{"compound": "Sr2FeCoN4", "space_group": "No. 36", "method": "PET-OMat-S (machine-learned potential)", "transverse wave speed cT in a polycrystalline solid [km/s]": 2.513, "Debye temperature (elastic) [K]": 347.2}
{"compound": "chalcopyrite CuBSe2", "space_group": "No. 122", "system": "Sn dopant on a Cu site, 1 in 8", "method": "DFT-PBEsol", "energy of substitution [eV]": 3.07}
{"compound": "BaIr2In9", "space_group": "No. 191", "system": "Fe dopant on an Ir site, 1 in 4", "method": "DFT-r2SCAN", "density of states within about 0.4 eV of the Fermi energy [states/eV per atom]": 0.243}
{"compound": "Pb6Cd2SeTe7", "space_group": "Pm", "method": "DFT-HSE06", "calculated largest energy gap near the Fermi level [eV]": 0.812, "calculated energy separation between the highest filled and lowest empty states [eV]": 0.812}
{"compound": "Ga4Se3S", "space_group": "P-6m2", "method": "PET-OMat-S+D3(BJ) (machine-learned potential)", "polycrystalline shear modulus in the Voigt-Reuss-Hill approximation [GPa]": 19.82, "E_Hill [GPa]": 49.30, "c11 [GPa]": 97.27, "c12 [GPa]": 27.38, "c13 [GPa]": 10.06, "c33 [GPa]": 36.96}
{"compound": "tI32-BaGe3", "method": "DFT-HSE06", "density of states within about 0.4 eV of the Fermi energy [states/eV per atom]": 0.335}
{"compound": "aluminium oxide", "space_group": "No. 15", "system": "(010)-oriented surface, 11.5 Å film", "experimental value": "Al2O3 (phase not stated): electron affinity 1 eV", "method": "DFT-r2SCAN", "electron affinity (EA) [eV]": 3.09}
{"compound": "IrGe", "space_group": "No. 62", "experimental value": "a = 5.605, b = 3.484, c = 6.296 Å (orthorhombic MnP-type, Pnma setting, single crystal X-ray diffraction, on the paper's own axes)", "method": "DFT-r2SCAN", "cell length a [Å]": 5.565, "cell parameter along the b axis [Å]": 3.581, "cell length c [Å]": 6.279, "density ρ [g/cm3]": 14.06, "mean NN distance [Å]": 2.478, "shortest interatomic contact [Å]": 2.478}
{"compound": "Pd5Ag2", "space_group": "No. 15", "system": "(001)-oriented surface, 3.6 Å film", "method": "PET-OMat-S (machine-learned potential)", "surface energy γ [J/m2]": 1.35}
{"compound": "V5Ge", "space_group": "No. 65", "system": "(100)-oriented surface, 4.1 Å film", "method": "DFT-PBEsol", "density of states within about 0.2 eV of the Fermi energy [states/eV per atom]": 1.224}
{"compound": "Zr2AuAg", "space_group": "No. 139", "system": "(100)-oriented surface, 6.3 Å film", "method": "DFT-r2SCAN", "surface energy γ [J/m2]": 1.47}
{"compound": "rubidium hydride", "space_group": "No. 221", "system": "neutral H vacancy, 32-atom cell, Rb-rich", "method": "DFT-PBEsol", "energy of formation [eV]": 0.77}